DFT-PBE run on rubidium vanadium oxide (RbVO3) (Pbcm) finished: volume = 18.5 Å³ per atom [measured: volume = 17.18 Å³/atom (diffraction)]
r²SCAN+rVV10 run on AcBr3 (P63/m) finished: volume = 33.3 Å³ per atom [measured: volume = 33.06 Å³/atom (diffraction)]
DFT-PBE run on sodium barium magnesium germanide (Na2BaMg2Ge2) (R-3m) finished: volume = 26.7 Å³ per atom
DFT-r2SCAN run on intermetallic MnFe2Co3 (P-3m1) finished: volume = 11.5 Å³ per atom
DFT-r2SCAN run on BeSiN2 (Pca21) finished: volume = 8.3 Å³ per atom [measured: BeSiN2 (Pna21): volume = 8.36 Å³/atom (diffraction)]
r²SCAN+U run on Ruddlesden–Popper Sr3Fe2O5F2 finished: volume = 13.5 Å³ per atom
DFT-PBE run on La3Os2Cu2Br2 (P3m1) finished: volume = 28.4 Å³ per atom
r²SCAN+rVV10 run on Ra2TiPoO6 (R3m) finished: volume = 15.3 Å³ per atom
DFT-r2SCAN run on intermetallic Co4Pt3Sn (P-4m2) finished: volume = 13.8 Å³ per atom
DFT-r2SCAN run on MgBeSi2N4 (Pc) finished: volume = 9.5 Å³ per atom
DFT-PBE run on SrSO3 (P21/m) finished: volume = 14.8 Å³ per atom
DFT-r2SCAN run on Cu2CoMnS4 (I-42m) finished: volume = 18.9 Å³ per atom